Calculated properties

Cu₄FeS₄ (space group I4̄2m), under 1.5 GPa pressure
functional: PBEsol+DMFT
largest lasting moment of a d shell in the paramagnet: 2.787 μB
largest instantaneous moment of a d shell: 2.995 μB

ZnCdSSe (space group Pmm2), (001) in-plane biaxial strain of +2.4%, no out-of-plane cell relaxation
functional: PBEsol
energy relative to the unstrained cell: 9.674 meV/atom
mean in-plane stress, positive in tension: 2.896 GPa

GaInS2 (space group R3m)
functional: SCAN
volume: 22.6 Å³/atom

BaSrO₄ (space group C2/m)
functional: AFQMC
cohesive energy: 4.527 eV/atom

Cd₂STe (space group Pmn2₁)
functional: Stillinger-Weber (force field)
lowest optical phonon at the zone centre (negative if imaginary): 60.69 cm⁻¹

Sc2Ni2Pb (space group Immm)
functional: r2SCAN
remark: without LO-TO splitting
top optical phonon: 260 cm-1

Zn₄MgSTe₄ (space group I4̄)
functional: HSE06
density: 4.952 g/cm³
mean distance to the nearest neighbour: 2.536 Å
lattice constant a: 9.573 Å
lattice constant c: 6.062 Å
mean distance from the Mg site to its 4 nearest neighbours: 2.761 Å

TiSn₂S₂Se₄ (space group P3̄m1)
functional: rVV10
volume: 24.7 Å³/atom

Ru (space group Cmcm)
functional: PBEsol
volume: 13.3 Å³/atom
experimental value: Ru (P63/mmc): volume = 13.55 Å³/atom (diffraction)

TiWC₂ (space group P6̄)
functional: r2SCAN
density of states within about 0.4 eV of the Fermi level: 0.552 states/eV per atom

Al₃Ga₃B₂P₈ (space group R3m)
functional: GFN1-xTB (tight binding)
volume: 19.4 Å³/atom

LiCsGeF₆ (space group P312), under biaxial strain of +1.5% in the (0001) plane
functional: optB88-vdW
volume: 17.1 Å³/atom

PtBaSO₆ (space group P312)
functional: r2SCAN
static permittivity: 10.3

Sr₃BaTe₄ (space group Cmmm)
functional: r2SCAN
energy of formation: -2.06 eV/atom

Al₅In₂Sb₇ (space group R3m)
functional: HSE06
computed smallest direct gap: 1.426 eV

HfS₂ (space group C2/m)
functional: PBEsol
highest zone-centre vibration of the computed cell: 401.0 cm⁻¹